Computed values

Task: estimate the GGA-PBE result for Lu1 Nb1 O4 in P-4m2.
Answer: atomic volume 11.5 Å^3/atom

Q: What does r²SCAN give for La2 Lu2 O9 Y2 in P3m1 (-1.2% uniaxial deformation along [0001])?
A: The atomic volume is 14.1 Å^3/atom.

Q: What does PET-MAD-S 1.6 (machine-learned potential) give for CuInNF in P3m1?
A: The atomic volume is 15.2 Å^3/atom.

Task: estimate the SevenNet-l3i5 (machine-learned potential) result for As1 Ga4 Sb3 in P-43m.
Answer: atomic volume 28.0 Å^3/atom

Task: estimate the GGA-PBEsol result for Al8P3As5 in Pm (-3.6% uniaxial strain along [001]).
Answer: atomic volume 21.5 Å^3/atom

Task: estimate the MACE-MPA-0 (machine-learned potential) result for Ge2 Hf1 N8 Si3 in C2 (ε_biax = -2% in the (001) plane).
Answer: atomic volume 10.9 Å^3/atom

Q: What does GGA-PBE give for delafossite AgAlO2 in R-3m (-3.6% uniaxial deformation along [0001])?
A: The atomic volume is 11.1 Å^3/atom.
In the lab, unstrained AgAlO2 (P63/mmc) shows a volume of 11.09 Å³/atom (diffraction).

Q: What does Tersoff (force field) give for orthorhombic tridymite (SiO2) in C2221?
A: The atomic volume is 15.7 Å^3/atom.
In the lab, it shows a volume of 15.08 Å³/atom (diffraction).

Q: What does GGA-PBEsol give for Hf3 O8 Zr1 in P-4m2 (ε_biax = +1.5% in the (100) plane)?
A: The atomic volume is 11.1 Å^3/atom.

Q: What does PET-OMAD-S (machine-learned potential) give for C8 Ge1 Si7 in P3m1 (-0.75% uniaxial deformation along [0001])?
A: The atomic volume is 10.5 Å^3/atom.

Q: What does PET-MAD-S 1.6 (machine-learned potential) give for N3 Nb1 Ta5 in Cm?
A: The atomic volume is 13.4 Å^3/atom.

Task: estimate the DFT-LDA result for Al1 Cu1 Ga1 in Fmmm.
Answer: atomic volume 14.3 Å^3/atom

Task: estimate the GGA-PBEsol result for PtNi3 in Pmmm.
Answer: atomic volume 11.7 Å^3/atom

Task: estimate the GGA-PBEsol result for As2 B1 Ga1 in R3m (ε_biax = -1.5% in the (0001) plane).
Answer: atomic volume 17.7 Å^3/atom

Q: What does SevenNet-0 (machine-learned potential) give for Co3 Fe2 Pt3 in R-3m?
A: The atomic volume is 13.0 Å^3/atom.

Q: What does GGA-PBE give for B1 ScP?
A: The atomic volume is 18.8 Å^3/atom.
When ScP (Fm-3m) is measured, the volume is 18.74 Å³/atom (diffraction).